Computed values

Crystal  Symmetry  System  Theory  Remark  Result  experiment
V₂MoTe₆  P1̄  -  rVV10  -  heat of formation -0.18 eV per atom  -
Hf₅Te₄  I4/m  (001) biaxial strain, ε_∥ = +1%, ε_⊥ = 0  MS0  -  DOS within ~0.2 eV of E_F 0.544 states/eV per atom  -
MgCd₂Zn₃S₆  P3m1  -  HSE06  -  lattice constant a 3.963 Å; unit-cell edge length c 19.57 Å; ρ 3.977 g cm⁻³; mean NN distance 2.404 Å; shortest S nearest-neighbour distance 2.341 Å; first-shell S bond distance (max.) 2.535 Å  -
ErPtO₂  R3̄m  -  TM  -  total magnetic moment per atom 0.76 μB/atom  -
Ir₄Fe  C2/m  at p = 8 GPa  PBEsol+DMFT  -  largest long-lived d-shell local moment in the paramagnetic state 1.517 μ_B; largest instantaneous d-shell magnetic moment 2.292 μ_B; m*/m_band 1.969  -
WMo₈  I4/mmm  -  r2SCAN  -  mean atomic volume 15.7 Å³ per atom  -
ordered AgAlSTe₀.₅Se₀.₅  P1  67% unlike-species pairs, P1 ordering  HSE06  -  calculated VBM–CBM gap 2.48 eV  -
Pt₂FePd  Imm2  -  EAM (force field)  -  mean atomic volume 13.7 Å³ per atom  -
In₅AlP₄As₂  P3m1  biaxial ε_∥ = +3%, (112̄0) plane  HSEsol  -  calculated direct gap E_g,dir 0.441 eV  -
ordered Cd₀.₄Zn₀.₆S₀.₂Te₀.₈  R3m  under +6.75% shear between [11̄00] and [112̄0]  HSE06  -  mean NN distance 2.584 Å; shortest Te nearest-neighbour distance 2.631 Å; first-shell Te bond distance (max.) 2.807 Å  -
C15 ZrMo₂  -  -  PBEsol  -  mean atomic volume 17.8 Å³ per atom  volume = 18.15 Å³/atom (diffraction)
Hf2AlN  R-3m  -  MACE-MPA-0 (machine-learned potential)  without LO-TO splitting  top zone-centre optical mode 388 cm-1  -
TlCu₇O₄  C2/m  -  GW (G₀W₀@PBEsol)  -  calculated VBM–CBM gap 0.77 eV  -
ZrCoGa₅  P4/mmm  -  MACE-MPA-0 (machine-learned potential)  -  mean atomic volume 16.1 Å³ per atom  -
EuOBr  R-3m  -  HSE06  -  largest local spin magnetic moment μ_spin 5.913 μ_B  -
YZn₄Ga₂  Cmmm  at p = 5 GPa  PET-OMat-S (machine-learned potential)  -  bulk modulus K 98 GPa  -